Computed values

CrVP (space group P-62m) was studied in MACE-MPA-0 (machine-learned potential) (remark: without LO-TO splitting), where its highest zone-center phonon frequency equals 432 cm⁻¹.
Within HISS, Au4Y4SiGe3 (space group Cm) (under biaxial strain of -1.2% in the (010) plane) is found to have a calculated band gap of 0.00 eV.
Within HSE06+D3, Se2S (space group P1) (under biaxial strain of -1.2% in the (001) plane) is found to have a mean electron effective mass of 0.47 electron masses.
Within PET-OMat-S (machine-learned potential), Bi2Sn2Ag3Cu3 (space group Pm) is found to have a lowest optical phonon at the zone centre (negative if imaginary) of 14.32 cm⁻¹.
ZnHg2Te3 (space group Immm) was studied in DFT-r2SCAN, where its formation energy equals -0.10 eV per atom.
CoMnB2 (space group Pmc21) (at 8 GPa) was studied in DFT-PBEsol, where its longest distance from Co to its first shell of neighbours equals 2.118 Å and its change in volume equals -2.486 %.
Within LMBJ, PdRbCsSi2 (space group P3m1) is found to have a hole mass (harmonic mean over directions) of 0.673 m_e.
Pt6Rh2Mn (space group C2/m) (constrained to the MnRh2Ni6 lattice) was studied in DFT-PBEsol, where its density of states within about 0.2 eV of the Fermi level equals 1.032 states/eV per atom, its spin polarisation near the Fermi level equals 28.05 % and its largest spin moment on one atom equals 2.001 μB.
Ir3Co (space group Pm-3m) (under biaxial strain of -1.2% in the (001) plane) was studied in DFT-r2SCAN, where its density equals 20.01 g/cm³, its mean distance to the nearest neighbour equals 2.632 Å, its shortest distance from Ir to its first shell of neighbours equals 2.632 Å, its longest distance from Ir to its first shell of neighbours equals 2.662 Å and its strain normal to the (001) plane equals 1.051 %.
2H delafossite AlCuO2 (+2.4% strain applied along the [11-20] axis) was studied in DFT-PBEsol, where its energy relative to the unstrained cell equals 4.157 meV/atom and its uniaxial stress, positive in tension equals 5.977 GPa.
Al3Ga2In2P7 (space group R3m) was studied in DFT-PBEsol, where its lattice constant a equals 3.941 Å, its lattice constant c equals 67.80 Å, its density equals 3.643 g/cm³ and its mean distance to the nearest neighbour equals 2.382 Å.
Al3B4N7 (space group R3m) (-1% uniaxial strain along [11-20]) was studied in DFT-r2SCAN, where its volume equals 7.8 Å³ per atom.
Within SG4, Al2HgNi3 (space group P4/mmm) is found to have a density of states within about 0.2 eV of the Fermi level of 0.470 states/eV per atom.
Nb2Co3NiSi4 (space group P-4m2) was studied in PET-OMat-S (machine-learned potential), where its bulk modulus equals 195 GPa.
Within DFT (LDA), Mn3Co2PtNi2 (space group Fmmm) (remark: doubtful: it includes the strain energy of another functional's geometry) is found to have a formation energy of 0.05 eV per atom.
Within DFT-r2SCAN, NiNa2O3 (space group C2/m) is found to have a calculated smallest direct gap of 1.111 eV.
ZnGaAsS (space group R3m) (+1.6% biaxial strain in the (0001) plane) was studied in DFT-PBEsol, where its volume equals 21.5 Å³ per atom.
Sc3O (space group P6322) (+1.5% biaxial strain in the (0001) plane) was studied in DFT-PBEsol, where its density of states within about 0.2 eV of the Fermi level equals 1.398 states/eV per atom, its energy relative to the unstrained cell equals 4.076 meV/atom and its mean in-plane stress, positive in tension equals 2.735 GPa.
cubic Laves phase Co2Nb was studied in DFT-HSE06, where its density of states within about 0.2 eV of the Fermi level equals 0.883 states/eV per atom, its shear modulus (Hill average) equals 120.4 GPa, its Young's modulus (Hill average) equals 311.9 GPa, its elastic constant C11 equals 405.6 GPa, its elastic constant C12 equals 178.1 GPa and its elastic constant C44 equals 125.0 GPa. Experiment gives it a Young's modulus of 290 GPa (nanoindentation).
HgCdBeSe3 (space group P3m1) (constrained to the BeCdHgS3 lattice) was studied in DFT-HSE06, where its calculated smallest direct gap equals 1.525 eV.
Within DFT-HSE06, La2Zr2O7 (space group Fd-3m) (+2% biaxial strain in the (001) plane, other dimensions held) is found to have a calculated smallest direct gap of 5.585 eV, an energy relative to the unstrained cell of 13.67 meV/atom and a mean in-plane stress, positive in tension of 7.367 GPa.
Within DFT-r2SCAN, Y6O3N2 (space group C2/m) is found to have a mean distance from the Y site to its 5 nearest neighbours of 2.420 Å.
Within DFT-PBEsol, Co6Al (space group R-3) (at 1.5 GPa) is found to have a volume of 10.8 Å³ per atom.
Al4N3P (space group Cm) was studied in DFT-PBEsol, where its lowest optical phonon at the zone centre (negative if imaginary) equals 140.6 cm⁻¹, its onset of strong absorption (10 per μm) equals 3.630 eV, its reflectance at 589 nm equals 22.12 %, its refractive index at 589 nm equals 2.766, its extinction coefficient at 589 nm equals 0.152 and its refractive index at 193 nm equals 2.631.
Within DFT-PBEsol, Mo4Ag (space group I4/m) is found to have an elastic constant C33 of 348.3 GPa, an elastic constant C44 of 84.11 GPa, a Poisson's ratio (Hill average) of 0.365, a longitudinal speed of sound in a polycrystal of 5.602 km/s, a transverse speed of sound in a polycrystal of 2.582 km/s and an elastic Debye temperature of 346.3 K.
AlGa2MgCa (space group I-4m2) was studied in DFT-PBEsol, where its lowest optical phonon at the zone centre (negative if imaginary) equals 107.5 cm⁻¹.
Within DFT-r2SCAN, PbCdNa2O4 (space group P2/m) (remark: doubtful) is found to have a hole mass (harmonic mean over directions) of 1.744 m_e.
Ni3Pt3Hf2 (space group Pmmm) was studied in MS0, where its density of states within about 0.2 eV of the Fermi level equals 0.177 states/eV per atom.
Within DFT-PBEsol, AgTbS2 (space group R-3m) is found to have a net magnetic moment of 1.50 μB per atom.
Cd2MgTe3 (space group C2) (strained +4.5% in shear between [100] and [010]) was studied in HISS+SOC, where its calculated band gap equals 1.68 eV.
Bi4Mg2Sr3 (space group C2/m) was studied in DFT-r2SCAN, where its mean distance from the Bi site to its first shell of neighbours equals 2.980 Å.
PdScLiGe (space group P4/nmm) was studied in DFT-PBEsol, where its energy relative to the F-43m order equals 261.0 meV/atom.